Simulation summary

cubic MnPt3 (Pm-3m, #221), fixed MnFe3 cell; OFR2; average DOS within approximately ±0.2 eV of the Fermi level: 0.707 states/eV per atom; ⟨vF⟩: 4.412 10⁵ m/s; spin polarisation near the Fermi level: 40.77 %; largest local magnetic moment (spin contribution): 3.511 Bohr magnetons; vs expt.: unstrained MnPt3 (Pm-3m): ordered moment = 3.6 μB (for Mn)
stannite Cu2MnSnSe4 (I-42m), +2% biaxial strain in the (001) plane; HSE06; largest local magnetic moment (spin contribution): 4.570 Bohr magnetons; strain energy Es: 3.795 meV per atom; average in-plane stress (tensile positive): 1.241 GPa
1T-tantalum diselenide (P-3m1, #164), +1.6% uniaxial deformation along [11-20]; rev-vdW-DF2; lowest Γ-point phonon frequency excluding acoustic modes (imaginary reported as negative): 143.9 1/cm
monoclinic MgAs2S6 (C2/m, #12); LDA (remark: doubtful: it includes the strain energy of another functional's geometry); formation energy from the elements: -0.27 eV atom⁻¹
cubic TiNi2 (Fd-3m, #227); HSEsol; lowest Γ-point phonon frequency excluding acoustic modes (imaginary reported as negative): -84.19 1/cm
orthorhombic In4As3Bi (Amm2, #38); r2SCAN; volume: 30.8 Å^3/atom
tetragonal B5N2P2As (I-4m2, #119); B3PW91; calculated bandgap energy: 1.59 eV
orthorhombic Sc9HfZr2 (Immm, #71); PBEsol; polycrystalline longitudinal elastic wave velocity vl: 4.841 km/s; shear sound speed (polycrystalline): 2.640 km/s; Debye temperature from elastic constants: 309.4 K
ScAlO3 (Pmc21), on the lattice of YAlO3; GW (G0W0@HSE06); calculated direct gap Eg,dir: 6.232 eV
monoclinic Ga3SnCN3 (Pm, #6); PBEsol; calculated bandgap energy: 0.72 eV
Hf2CSb (P63/mmc); PBEsol; volume: 16.9 Å^3/atom
rhombohedral HfZrTiTe6 (R3, #146); PBEsol+DMFT; largest local d moment surviving at long times in the paramagnet: 0.117 Bohr magnetons; largest instantaneous d-shell magnetic moment: 1.527 Bohr magnetons; mass enhancement m*/m: 1.079
trigonal CsPtO6I (P312, #149); r2SCAN+D3(BJ)-ATM; lowest Γ-point phonon frequency excluding acoustic modes (imaginary reported as negative): 52.54 1/cm; average electronic part of the relative permittivity: 3.697; direction-averaged n(0): 1.923; birefringence (ne − no): -0.455
rhombohedral Na2SrPbCl6 (R3, #146); PET-OMat-S (machine-learned potential); bulk modulus: 21 GPa
Zr3P4 (I-43d); PET-OMat-S (machine-learned potential); polycrystalline longitudinal elastic wave velocity vl: 6.147 km/s; shear sound speed (polycrystalline): 3.209 km/s; Debye temperature from elastic constants: 411.5 K
orthorhombic ordered Zr0.5Ti1.5N (Imma, #74), at a pressure of 4 GPa; optB86b-vdW; calculated bandgap energy: 0.00 eV
orthorhombic Ti6Nb3NiPd2 (Cmmm, #65), under +1.12% shear between [100] and [001]; PBEsol; calculated bandgap energy: 0.00 eV
CuAlS2 (P63/mmc), +1.2% uniaxial strain along [11-20]; r2SCANh; calculated direct gap Eg,dir: 2.639 eV; vs expt.: unstrained CuAlS2 (I-42d): band gap = 3.45 eV
rhombohedral CaPtBr6 (R-3, #148); r2SCAN; calculated direct gap Eg,dir: 1.537 eV
rhombohedral ordered Cd0.25Hg0.75Te (R3m, #160), at a pressure of 0.5 GPa; GAM; volume: 38.6 Å^3/atom
tetragonal ordered KLiS0.5Se0.5 (P4mm, #99); PBEsol; bulk modulus: 28 GPa
orthorhombic tantalum disilicide (Fddd, #70); SCAN+rVV10; volume: 14.3 Å^3/atom; vs expt.: TaSi2 (P6422): volume = 14.47 Å³/atom (diffraction)
hexagonal palladium dioxide (P63mc, #186); rev-vdW-DF2; effective mass of electrons: 0.77 m0
tetragonal ordered K0.5Na0.5LiSe (P4mm, #99), fixed KNaLi2S2 cell; HLE17; calculated bandgap energy: 3.64 eV
trigonal ordered Hg0.375Zn0.625S0.625Se0.375 (P3m1, #156), (0001) plane strained biaxially by +1.2%; HSE06; calculated bandgap energy: 0.83 eV
trigonal TiMo3S4Te4 (P3m1, #156), +1% uniaxial deformation along [11-20]; rVV10; average DOS within approximately ±0.4 eV of the Fermi level: 0.397 states/eV per atom; strain energy Es: 0.620 meV per atom; applied uniaxial stress (σ > 0 for tension): 0.959 GPa
CoPS (Pmn21); LDA (remark: doubtful: it includes the strain energy of another functional's geometry); formation energy from the elements: -0.79 eV atom⁻¹
orthorhombic Mn4FeNi3 (Fmm2, #42); MACE-MPA-0 (machine-learned potential); formation energy from the elements: 0.02 eV atom⁻¹
tetragonal RhAu (I41/amd, #141); WC; volume: 15.6 Å^3/atom
orthorhombic Ba2ZnO3 (Pnma, #62); r2SCAN; effective mass of electrons: 0.36 m0
rhombohedral CdGaSbSe (R3m, #160); r2SCAN; volume: 28.9 Å^3/atom
orthorhombic ordered CaAuAs0.25P0.75 (Imm2, #44); PET-OMat-S (machine-learned potential); lowest Γ-point phonon frequency excluding acoustic modes (imaginary reported as negative): 35.38 1/cm